Computed values

Crystal & Space group & Case & Theory & Remark & Result & measured \\
\hline
SrAu5 & F-43m & - & PBEsol & - & volume 20 Å^3/atom & SrAu5 (P6/mmm): volume 21.10 Å³/atom (diffraction) \\
AuCuLu10 & I4/mmm, no. 139 & - & PBEsol & - & C33 76.86 GPa; C44 38.02 GPa; Hill-averaged Poisson ratio 0.260; longitudinal sound velocity vl (polycrystalline) 2.884 km s⁻¹; transverse elastic wave velocity in the polycrystal 1.643 km s⁻¹; elastic-constant Debye temperature TD 185.9 K & - \\
GaZn2LiSe4 & I-42m, no. 121 & - & PBEsol & - & static dielectric constant 10 & - \\
Zn2Pb2STe3 & Pm, no. 6 & - & PBEsol & - & transverse elastic wave velocity in the polycrystal 1.629 km s⁻¹; elastic-constant Debye temperature TD 176.3 K & - \\
Ga2In3As5 & R3m, no. 160 & ε_biax = +3% in the (0001) plane & r²SCAN & - & volume 27 Å^3/atom & - \\
WOCl4 & P-1, no. 2 & - & r2SCAN+D3(BJ)-ATM & - & computed minimum vertical band gap 2.197 eV & - \\
Al6PdCa & P4/mmm, no. 123 & - & MACE-MPA-0 (machine-learned potential) & without LO-TO splitting & highest optical phonon frequency at Γ 364 cm⁻¹ & - \\
SbFeO3 & Pm, no. 6 & - & TM & not the ground state; doubtful & electron band mass 2.53 m₀ & - \\
RhMgRbH6 & F-43m, no. 216 & - & WC & - & computed minimum vertical band gap 2.979 eV & - \\
Ir3Ga2Al & P4/mmm & - & PBEsol & - & bulk elastic modulus 245 GPa & - \\
Mo5Lu & P4/mmm, no. 123 & -1% axial strain in the [100] direction & PBEsol & - & lowest optical phonon frequency at Γ (imaginary shown as negative) 73.81 cm⁻¹ & - \\
Zn4BeS4Se & R3m, no. 160 & - & PET-OMAD-S+D3(BJ) (machine-learned potential) & - & lowest optical phonon frequency at Γ (imaginary shown as negative) 42.63 cm⁻¹ & - \\
Al3PtMoTi & Amm2, no. 38 & - & r²SCAN & - & DOS near EF (about ±0.2 eV) 0.285 states/eV per atom & - \\
Ag3AsSe4 & P-43m & -2.4% biaxial strain in the (111) plane & PBEsol & - & volume 25 Å^3/atom & - \\
AlIn3P2As2 & Amm2, no. 38 & +1% axial strain in the [001] direction & r2SCAN+D3(BJ) & - & strain energy Es 0.492 meV per atom; uniaxial normal stress (compression negative) 0.631 GPa & - \\
Nb2TaN3 & R32, no. 155 & - & PET-OMAD-S (machine-learned potential) & - & volume 11 Å^3/atom & - \\
In2ScYN4 & I4/mmm, no. 139 & - & PBEsol & - & volume 13 Å^3/atom & - \\
TiVSiC3 & P3m1, no. 156 & P = 1.5 GPa & r²SCAN & - & DOS near EF (about ±0.2 eV) 0.396 states/eV per atom & - \\
WVSe2Te2 & P3m1, no. 156 & - & rVV10 & without LO-TO splitting & highest optical phonon frequency at Γ 301 cm⁻¹ & - \\
ReHfSi & P-62m, no. 189 & - & PBEsol & - & formation energy per atom -0.8 eV atom⁻¹ & - \\
TaNbNi & Ima2 & - & HISS & - & DOS near EF (about ±0.4 eV) 0.684 states/eV per atom; G_Hill 86.28 GPa; E_Hill 230.2 GPa; largest normal-mode wavenumber at the simulation cell's Brillouin-zone center 354.6 cm⁻¹; Hill-averaged Poisson ratio 0.334; longitudinal sound velocity vl (polycrystalline) 5.377 km s⁻¹ & - \\
AgCd2Fe & P4/mmm, no. 123 & - & HSE12s & doubtful & bulk elastic modulus 68 GPa & - \\
InRh4TiMg2 & P4/mmm, no. 123 & - & LAK & doubtful: the average over energy may be far from the value at the Fermi level itself, and can even change the other way & DOS near EF (about ±0.2 eV) 0.230 states/eV per atom & - \\
Ga6InAs5Sb2 & Imm2, no. 44 & ε_biax = +1% in the (001) plane & r²SCAN & - & strain energy Es 1.626 meV per atom; direction-averaged in-plane stress σip (positive for tension) 1.014 GPa & - \\